Calculated properties

CO₄Sn [P321]
functional: PBEsol
lowest optical phonon frequency at Γ (imaginary shown as negative): -418.4 cm-1

Ge₇Si₅ [Cm], +1.5% shear strain between [001] and [010]
functional: PBEsol
energy difference ΔE with respect to the unstrained lattice: 0.759 meV per atom
shearing stress (τ): 0.748 GPa

Zn6STe5 [Cm], +1% biaxial strain in the (010) plane
functional: PBE
energy difference ΔE with respect to the unstrained lattice: 1.212 meV per atom
average in-plane normal stress (+ tensile, − compressive): 0.885 GPa

BiGeSbSe₄ [R3m]
functional: rev-vdW-DF2
remark: doubtful
DOS within ~0.2 eV of EF: 0.261 states/eV per atom

tin antimonide (SnSb) [P4/mmm]
functional: PBE
DOS within ~0.2 eV of EF: 0.569 states/eV per atom

BaMnSb₂ [I4/mmm], +1.5% uniaxial strain along [110]
functional: HSE06
magnetic moment: 0.00 μ_B/atom

Fe3Si [Fm-3m]
functional: vdW-DF2
DOS within ~0.2 eV of EF: 0.683 states/eV per atom
average Fermi velocity: 2.770 10⁵ m/s
degree of spin polarisation around EF: -14.23 %
largest local magnetic moment (spin contribution): 2.513 μB
experimental value: ordered moment 2.2 μB (DO3, for Fe, B site)

CrGe₃La [P6₃/mmc], +3% biaxial strain in the (10-10) plane
functional: r2SCAN
DOS within ~0.2 eV of EF: 0.439 states/eV per atom
degree of spin polarisation around EF: 40.72 %
largest local magnetic moment (spin contribution): 2.416 μB
experimental value: unstrained CrGe3La (P63/mmc): ordered moment 1.22 μB (for Cr, by neutron diffraction)

Ni2Al5 [R-3m], +0.8% biaxial strain in the (0001) plane
functional: PET-OMat-S (machine-learned potential)
volume: 14.3 A^3/atom

ordered AlIn₀.₅Ga₀.₅O₃ [P-6m2], on the lattice of Sc2InGaO6
functional: PBEsol
average nearest-neighbor distance ⟨dNN⟩: 2.041 Å
mean Al-site bond distance (CN = 6): 2.148 Å

Ge₆Ti₂W [C222], -1.5% biaxial strain in the (001) plane
functional: LDA
DOS within ~0.2 eV of EF: 0.319 states/eV per atom

ordered Cd₀.₄Zn₀.₆Se₀.₈Te₀.₂ [Imm2], +3% biaxial strain in the (001) plane
functional: PET-OMAD-S+D3(BJ) (machine-learned potential)
volume: 25.2 A^3/atom